First-principles data

With r2SCAN+rVV10, we obtain for a sheet of NbFeS5 (P21/m) (1 layer) a work function φ of 4.8 eV.
With HSE, we obtain for a neutral H interstitial in r-BN (R3m) (64-atom cell, B-rich) (remark: doubtful: it includes the strain energy of another functional's geometry) a defect formation energy of 3.5 eV.
Calculations on PtTa$_2$Te$_5$Se (No. 8) with r2SCAN+rVV10 yield a calculated electronic band gap of 0.0 eV.
Calculations on the (001) surface plane of PbO$_2$ (No. 62) (slab thickness = 11.3 Å) with HSE yield a calculated direct band gap of 1.286 eV.
With r²SCAN, we obtain for the (10$\bar{1}$0) surface plane of MgYNi$_2$Si$_2$ (No. 164) (slab thickness = 17.4 Å) an average nearest-neighbor distance of 2.461 Å, a vertical distance between the film's topmost and bottommost nuclei of 16.23 Å and a separation of the closest pair of atoms of 2.193 Å.
With r²SCAN, we obtain for the (110) surface plane of half-Heusler TaIrGe (slab thickness = 10.5 Å) an average nearest-neighbor distance of 2.531 Å, a vertical distance between the film's topmost and bottommost nuclei of 8.612 Å and a separation of the closest pair of atoms of 2.479 Å.
With HSE, we obtain for W6CoRh5 (P1) a calculated electronic band gap of 0.0 eV.
With sX-LDA, we obtain for Pb$_3$Nb$_2$O$_8$ (No. 166) a calculated electronic band gap of 3.9 eV. In experiments on Pb3Nb2O8 (phase not stated), the band gap is 2.72 eV.
With GGA-PBEsol, we obtain for the (100) surface plane of Fe$_8$Sn (No. 139) (slab thickness = 11.3 Å) (remark: doubtful) a magnetic moment of 1.4 μB/atom.
Calculations on Bi on the Mg site (Bi$_\text{Mg}$) (next to 2 S and 2 Te) in Mg$_3$Zn$_3$S$_2$Te$_4$ (No. 1) (1-in-9 replacement) with LC-ωPBE (remark: doubtful) yield a calculated widest gap in the density of states around E$_F$ of 5.456 eV.
Calculations on KLiTiCrSe4 (P2/m) with HSE (remark: doubtful) yield a calculated electronic band gap of 1.5 eV.
Calculations on the (100) surface plane of ordered In$_{0.5}$Al$_{0.5}$Se (No. 15) (slab thickness = 12.0 Å) with LDA yield a calculated electronic band gap of 0.2 eV.
With rVV10, we obtain for Bi$_2$PoSe$_2$ (No. 160) a min. optical phonon freq. at Γ (imag. as negative) of 35.67 cm-1.
With LDA, we obtain for Sc2GaAlN4 (I-4) a calculated widest gap in the density of states around E$_F$ of 2.652 eV and a calculated HOMO-LUMO energy gap ΔE$_{HL}$ of 2.652 eV.
With SevenNet-l3i5 (machine-learned potential), we obtain for Sc$_6$TaO$_{12}$ (No. 148) (remark: without LO-TO splitting) a maximum zone-center phonon frequency (no LO-TO splitting) of 739 cm-1.
Calculations on Co substituting for Mn in MnGa12 (Im-3) (1 in 4) with GGA-PBEsol (remark: doubtful) yield an energy of substitution of -0.2 eV.
With HSE, we obtain for a neutral La vacancy (V$_\text{La}$) (site 1 of 2) in La$_6$CO$_5$ (No. 12) (36-atom supercell, elemental reference states) (remark: doubtful: it includes the strain energy of another functional's geometry) a defect formation energy of 2.3 eV.
Calculations on TaNi$_2$Al$_3$ (No. 123) with HSEsol yield a calculated electronic band gap of 0.0 eV.
With OFR2, we obtain for W$_6$PdIr (No. 200) an electronic density of states near the Fermi level (within about 0.4 eV) of 0.959 states/eV per atom.
With SCAN+rVV10, we obtain for a neutral Al-on-In antisite defect (Al$_\text{In}$) in CuInAl$_4$O$_8$ (No. 216) (56-atom supercell, elemental reference states) (remark: doubtful: it includes the strain energy of another functional's geometry) a defect formation energy of -3.7 eV.
Calculations on RbUO$_3$ (No. 221) with PBE0 yield an average volume per atom of 16 Å3/atom. Experiment gives it a volume of 16.15 Å³/atom (diffraction).
With GGA-PBEsol, we obtain for Sc$_2$FeSi$_2$ (No. 12) a formation energy of -0.8 eV per atom.
With GFN1-xTB (tight binding), we obtain for TiW$_2$NbSe$_8$ (No. 187) (remark: doubtful: it relaxed to a cell whose proportions differ from the given one's by over 8%) an electronic density of states near the Fermi level (within about 0.4 eV) of 0.560 states/eV per atom.
With HSE12s, we obtain for Ra2MgSb2 (Ibam) a calculated widest gap in the density of states around E$_F$ of 1.195 eV and a calculated HOMO-LUMO energy gap ΔE$_{HL}$ of 1.195 eV.